crystal; symmetry; case; method; remark; result; lab value
MgAs2O6; P-31m; -; HSE06; -; min. optical phonon freq. at Γ (imag. as negative) 204.2 cm^-1; -
LaHgSi; I41md; -; HSE06; -; formation energy -0.63 eV atom⁻¹; -
Al3P2As; I-4m2; +0.5% biaxial strain in the (001) plane; GFN1-xTB (tight binding); -; "strain energy per atom 0.321 meV atom⁻¹; mean biaxial stress (tension positive) 0.471 GPa"; -
HfIrSi2; Pmn21; -; r2SCAN+rVV10; -; density of states N(E) averaged over approximately EF ± 0.2 eV 0.370 states/eV per atom; -
monoclinic CuPdAg4; C2/m, monoclinic; -; r²SCAN; without LO-TO splitting; maximum zone-center phonon frequency (no LO-TO splitting) 195 cm^-1; -
tetragonal La2Sc4InGa5; I4/mmm, tetragonal; -; LDA; doubtful: it includes the strain energy of another functional's geometry; formation energy -0.59 eV atom⁻¹; -
ε-nickel nitride; -; -; WC; -; calculated band gap Eg 0.00 eV; -
GaAs; P42/mnm; -; GGA-PBEsol; -; volume 24.3 Å³ per atom; GaAs (F-43m): volume 22.59 Å³/atom (diffraction)
Zr2TiAg; P42/mmc; -; GGA-PBEsol; -; "density of states N(E) averaged over approximately EF ± 0.2 eV 1.313 states/eV per atom; Hill shear modulus 46.94 GPa; VRH Young's modulus 124.1 GPa; elastic constant C11 207.0 GPa; elastic constant C12 71.35 GPa; elastic constant C13 67.99 GPa"; -
rhombohedral Cs3PS3; R3m, rhombohedral; -; r²SCAN; -; "lattice parameter a 10.89 Å; lattice parameter c 7.021 Å; density ρ 3.630 g/cm³; mean NN distance 2.699 Å; shortest Cs–X distance (X in the first shell) 3.468 Å; distance from cesium to the furthest atom in its first coordination sphere 4.373 Å"; -
tetragonal HfTiHg; P4/nmm, tetragonal; -; HSE06; -; formation energy -0.02 eV atom⁻¹; -
monoclinic Sr4SeSBr4; C2/m, monoclinic; -; PET-MAD-S 1.6+D3(BJ) (machine-learned potential); -; volume 33.1 Å³ per atom; -
cubic Ba3ZnO; Pm-3m, cubic; -; AM05; without LO-TO splitting; maximum zone-center phonon frequency (no LO-TO splitting) 141 cm^-1; -
monoclinic Sr2Sc2O5; C2/m, monoclinic; -; r²SCAN; -; average distance from the Sc site to its 6 nearest neighbors 2.167 Å; -
Nb3WO8; Pm-3m; -; r²SCAN; -; density of states N(E) averaged over approximately EF ± 0.4 eV 1.091 states/eV per atom; -
rhombohedral Ba2SSe; R-3m, rhombohedral; -; PET-OMat-S (machine-learned potential); -; "lattice thermal conductivity (κxx + κyy + κzz)/3 at 300 K 3.462 W/m·K; lattice thermal conductivity κ⊥ (normal to c) at 300 K 3.253 W/m·K; phonon thermal conductivity along the c-axis at 300 K 3.880 W/m·K; κl,avg (300 K, no isotope scattering) 3.491 W/m·K"; -
tetragonal Bi2AsN; P4/mmm, tetragonal; constrained to the Y2AsN lattice; PET-OMat-S (machine-learned potential); -; min. optical phonon freq. at Γ (imag. as negative) -240.9 cm^-1; -
orthorhombic Cu2SiSeTe2; Cmc2_1, orthorhombic; -; GGA-PBEsol; doubtful: the gap is so narrow that the bands may be inverted; average electron effective mass 0.39 m0; -
monoclinic CdHgZn2S4; Cm, monoclinic; +1.5% [010] uniaxial strain; HSE06; -; calculated band gap Eg 2.06 eV; -
RuCu2Al2; P3m1; -; PET-MAD-S 1.6 (machine-learned potential); -; min. optical phonon freq. at Γ (imag. as negative) 128.3 cm^-1; -
rhombohedral zinc silicon nitride; R3m, rhombohedral; -; PET-MAD-S 1.6 (machine-learned potential); doubtful; "lattice thermal conductivity (κxx + κyy + κzz)/3 at 300 K 62.38 W/m·K; lattice thermal conductivity κ⊥ (normal to c) at 300 K 67.94 W/m·K; phonon thermal conductivity along the c-axis at 300 K 51.27 W/m·K; κl,avg (300 K, no isotope scattering) 71.53 W/m·K"; -
Ga4BAs5; I-4m2; -; revPBE0; -; calculated band gap Eg 1.86 eV; -
Cu3VSe3Te; R3m; -; GGA-PBEsol; -; θD from the mean sound velocity 238.5 K; -
monoclinic NiPd5Ag2; P2/m, monoclinic; -; GGA-PBEsol; -; min. optical phonon freq. at Γ (imag. as negative) 62.77 cm^-1; -